DFT results

Task: estimate the hybrid DFT (HSE06) result for In2Au3P5 (R3m).
Answer: volume per atom 22.8 Å³/atom

Q: What does DFT (LDA) give for ordered Sn₀.₁₂₅Ge₀.₂₅Si₀.₆₂₅ (No. 25) (biaxially strained by -3.6% in the (100) plane)?
A: The volume per atom is 20.8 Å³/atom.

Q: What does DFT (LDA) give for LaCu₂Si₃ (No. 191)?
A: The volume per atom is 15.6 Å³/atom.

Q: What does PET-OMat-S+D3(BJ) (machine-learned potential) give for ordered LaAlSe₀.₅S₁.₅ (No. 8)?
A: The volume per atom is 22.3 Å³/atom.

Q: What does DFT-PBEsol give for Pt₂Pd (No. 69)?
A: The volume per atom is 14.8 Å³/atom.

Q: What does r²SCAN+D3(BJ) give for BeZn₃Se₄ (No. 215)?
A: The volume per atom is 20.9 Å³/atom.

Q: What does AM05 give for Sr₄Ti₃O₁₀ (No. 139) (biaxially strained by -1% in the (001) plane)?
A: The volume per atom is 12.4 Å³/atom.

As measured, unstrained LaScO3 (Pnma) has a volume of 13.31 Å³/atom (diffraction).
Q: What does DFT (LDA) give for orthorhombic lanthanum scandate (No. 62) (biaxially strained by +1.6% in the (001) plane)?
A: The volume per atom is 13.0 Å³/atom.

Task: estimate the PET-MAD-S 1.6+D3(BJ) (machine-learned potential) result for ordered InP₀.₆As₀.₄ (No. 44).
Answer: volume per atom 26.4 Å³/atom

Experimentally, unstrained BAs (F-43m) has a volume of 13.63 Å³/atom (diffraction).
Q: What does DFT (LDA) give for c-boron arsenide ([001] axis strained uniaxially by +3%)?
A: The volume per atom is 13.5 Å³/atom.

Task: estimate the hybrid DFT (HSE06) result for ordered Ba₀.₅Sr₀.₂₅Ca₀.₂₅S (No. 10).
Answer: volume per atom 29.0 Å³/atom

In experiments on ZnAl2O4 (Fd-3m), the volume is 9.46 Å³/atom (diffraction).
Task: estimate the WC result for zinc aluminate spinel.
Answer: volume per atom 9.6 Å³/atom

In experiments on unstrained Au (P63/mmc), the volume is 17.77 Å³/atom (diffraction).
Q: What does OFR2 give for hcp gold ([112̄0] axis strained uniaxially by +1%)?
A: The volume per atom is 17.2 Å³/atom.

In experiments on MnB2 (P6/mmm), the volume is 7.93 Å³/atom (diffraction).
Q: What does MACE-MPA-0 (machine-learned potential) give for MnB₂ (manganese diboride) (No. 65) (remark: not the ground state; doubtful: it relaxed to a cell whose proportions differ from the given one's by over 8%)?
A: The volume per atom is 7.1 Å³/atom.

Q: What does DFT-PBEsol give for SrAgO2 (C2/m)?
A: The volume per atom is 15.1 Å³/atom.

Q: What does DFT (r2SCAN) give for HfRh₂Fe (No. 123) (remark: not the ground state)?
A: The volume per atom is 15.1 Å³/atom.

Task: estimate the DFT (r2SCAN) result for YScV₂O₈ (No. 82).
Answer: volume per atom 11.1 Å³/atom

Measurements on unstrained NaGaO2 (Pna21) find a volume of 13.12 Å³/atom (diffraction).
Task: estimate the r²SCAN+rVV10 result for NaGaO2 (R-3m) (+1% biaxial strain in the (0001) plane).
Answer: volume per atom 10.3 Å³/atom

Q: What does hybrid DFT (HSE06) give for GaAlNAs (No. 160)?
A: The volume per atom is 16.3 Å³/atom.

Task: estimate the MACE-MPA-0 (machine-learned potential) result for Ta₂NbNi (No. 123).
Answer: volume per atom 16.4 Å³/atom

Q: What does DFT-PBEsol give for ordered Rb₀.₅Na₀.₅LiS (No. 99)?
A: The volume per atom is 21.3 Å³/atom.

Task: estimate the MS-PBEl result for ZnTiF6 (Fm-3m) (+3% biaxial strain in the (001) plane).
Answer: volume per atom 15.9 Å³/atom

Q: What does r²SCAN+D3(BJ) give for H (hydrogen) (No. 139) (P = 2 GPa) (remark: doubtful: two programs disagree under rVV10)?
A: The volume per atom is 7.5 Å³/atom.

Task: estimate the PET-MAD-S 1.6 (machine-learned potential) result for Rb₂Ra₂O₃ (No. 12).
Answer: volume per atom 27.4 Å³/atom

Task: estimate the optB86b-vdW result for TiWAlC (No. 164).
Answer: volume per atom 13.4 Å³/atom

Q: What does DFT-PBEsol give for ZrMn₂O₆ (No. 162) (P = 2.5 GPa) (remark: not the ground state)?
A: The volume per atom is 10.1 Å³/atom.

Task: estimate the hybrid DFT (HSE06) result for BaSr₂CoSi₂O₈ (No. 164).
Answer: volume per atom 13.2 Å³/atom

Task: estimate the SevenNet-0 (machine-learned potential) result for K₂ScInO₄ (No. 10).
Answer: volume per atom 14.6 Å³/atom

As measured, Nb3In (Pm-3n) has a volume of 18.64 Å³/atom (diffraction).
Q: What does DFT-PBEsol give for Nb₃In (No. 65)?
A: The volume per atom is 18.4 Å³/atom.

Task: estimate the hybrid DFT (HSE06) result for ordered In₀.₅Ga₀.₅P₀.₂₅As₀.₇₅ (No. 156) (P = 2 GPa).
Answer: volume per atom 24.3 Å³/atom

Task: estimate the r²SCAN+SOC result for ordered In₀.₇₅Al₀.₂₅As₀.₂₅P₀.₇₅ (No. 25).
Answer: volume per atom 24.9 Å³/atom

Task: estimate the PET-OMAD-S (machine-learned potential) result for Ga2B3P5 (Imm2).
Answer: volume per atom 14.5 Å³/atom